First-principles data

compound  space group  system  theory  atomic volume [Å3/atom]  expt.
La2AlO2  I4/mmm  -  MACE-MPA-0 (machine-learned potential)  22.5  -
C$_{18}$H$_{10}$Cl$_2$N$_2$O$_4$  No. 14  P = 4.5 GPa  r²SCAN+D3(BJ)  8.6  C18H10Cl2N2O4 (P21/c) at ambient pressure: volume = 10.73 Å³/atom (305 K, diffraction)
Ba$_2$MgN$_6$Si$_6$O$_6$  No. 148  -  PBEsol  13.6  -
CSe2  Pa-3  -  r²SCAN+D3(BJ)  29.9  -
GdCr4C4  I4/m  -  SevenNet-0 (machine-learned potential)  10.8  -
Ca$_2$ScAg$_4$Ge$_3$  No. 115  -  SCAN+rVV10  20.5  -
FrNa$_2$Ag$_3$Sb$_2$  No. 166  -  PBEsol  29.5  -
ordered Sc$_3$Mg$_{0.5}$Zn$_{0.5}$O  No. 225  -  HSE06  17.2  -
ZrPdAl  Imma  -  EAM (force field)  18.1  -
Sc$_2$PtCu$_2$  No. 139  under uniaxial strain of -0.8% in the [110] direction  PBEsol  15.6  -
ZrCoGe  No. 62  under uniaxial strain of +1% in the [010] direction  r2SCAN  15.4  -
Ta$_2$IrO$_6$  No. 164  -  r2SCAN  10.4  -
Ba$_2$AlTaO$_6$  No. 225  -  HSE06  12.6  -
Cr$_7$Si  No. 200  -  r2SCAN  11.3  -
UAu2  Cmmm  -  LDA  19.0  UAu2 (P-3m1): volume = 20.30 Å³/atom (diffraction)
Rh$_7$Au  No. 225  -  LDA  13.7  -
CdMgSe2  P3m1  -  PBEsol  27.2  -
Mo$_2$Ru$_3$IrCo$_2$  No. 25  -  r2SCAN  13.3  -
RuCo$_2$Ni$_2$Si$_{10}$  No. 160  P = 3 GPa  PET-MAD-S 1.6 (machine-learned potential)  12.9  -
Au$_3$Ag$_4$Cu$_2$In$_3$  No. 156  -  HSE06  18.2  -
CdSnGe2P3As  P1  -  PBEsol  22.2  -
Sr$_2$SH$_2$  No. 164  -  HSE06  21.1  -
Mg$_2$GaN  No. 166  -  r2SCAN  15.5  -
CdOsBr$_6$  No. 148  -  r2SCAN  27.0  -
Ca3Mg3In2Ga  P-62m  -  HSE06  26.7  -
Zn2SO4  P2/c  -  rev-vdW-DF2  14.1  -
Na$_2$AgCl  No. 63  -  PBEsol  23.9  -
C$_{24}$H$_{28}$N$_2$O$_4$  No. 15  P = 3 GPa  r²SCAN+D3(BJ)  7.7  C24H28N2O4 (C2/c) at ambient pressure: volume = 9.47 Å³/atom (173 K, diffraction)
9R Cu  -  -  OFR2  11.3  Cu (Fm-3m): volume = 11.49 Å³/atom (180 K, diffraction)
MnNi$_2$  No. 11  under uniaxial strain of +1.5% in the [100] direction  SevenNet-0 (machine-learned potential)  11.4  -
Bi2Te3-type In$_2$Te$_3$  No. 166  under uniaxial strain of +0.75% in the [11$\bar{2}$0] direction  HSE06+D3(BJ)  29.0  unstrained In2Te3 (F-43m): volume = 35.18 Å³/atom (diffraction)
In$_2$HfC  No. 194  -  r²SCAN+SOC  18.4  -